Computed values

* monoclinic MgCa2AsClI2 in Pm: HSE06 hybrid DFT computed minimum direct energy gap 1.933 eV
* triclinic AlSnRbF6 in P1: r2SCAN meta-GGA (remark: doubtful) cell volume per atom 15.7 Å^3/atom
* orthorhombic ordered Sn0.75Ge0.25O2 in Immm: r2SCAN meta-GGA cell volume per atom 11.4 Å^3/atom
* rhombohedral HgCd2Mg2Te5 in R3m: PBEsol+U hole conductivity effective mass (directional harmonic mean) 0.151 m_0
* trigonal Ag2ScYGe2 in P3m1: HSE12s+SOC computed energy gap 0.00 eV
* beta-ZrSi in Cmcm: r2SCAN+SOC (remark: doubtful) Fermi velocity averaged over the Fermi surface 4.951 10⁵ m/s
* hexagonal Zr2Se in P6_3/mmc: optB88-vdW cell volume per atom 22.0 Å^3/atom [experimental value: Zr2Se (Pnnm): volume = 19.98 Å³/atom (diffraction)]
* A15 AuNb3, +1% biaxial strain parallel to (110), zero out-of-plane strain: HSE06 hybrid DFT mean density of states in a window of roughly ±0.2 eV centred on E_F 1.274 states/eV per atom, energy relative to the unstrained structure 4.468 meV atom⁻¹, mean in-plane stress (negative in compression) 4.086 GPa
* trigonal Al2Hg2MgBa in P-3m1: HISS+SOC computed energy gap 0.00 eV
* AlSc4Zr in P4/mmm: DFT (PBEsol) room-temperature resistivity 68.7 μΩ-cm
* orthorhombic Pb3SiGe4 in Amm2: LAK mean density of states in a window of roughly ±0.2 eV centred on E_F 0.119 states/eV per atom
* tetragonal InCoSc2 in P4/mmm: r2SCAN meta-GGA formation energy per atom -0.49 eV/atom
* AlBN2 in P-4m2, +2.25% shear strain between [100] and [001]: HSE06+BSE RI at 589 nm (incl. excitons) 2.220
* tetragonal Ni2PdRuGe2 in P4mm: DFT (PBEsol) formation energy per atom -0.34 eV/atom
* InAlS2 in C2/m: PET-OMAD-S (machine-learned potential) Hill-averaged shear modulus G_H 15.60 GPa, VRH Young's modulus 38.99 GPa, Poisson's ratio (Voigt–Reuss–Hill average) 0.249, isotropic aggregate V_P 3.678 km/s, transverse wave speed c_T in a polycrystalline solid 2.125 km/s, Debye temperature derived from elastic moduli 241.0 K
* hexagonal ordered Mg0.75Zn0.25O in P-6m2: HSE06 hybrid DFT length of lattice vector a 3.482 Å, c-axis lattice parameter 8.459 Å, mass per unit volume 3.782 g/cm³, average nearest-neighbor distance 2.010 Å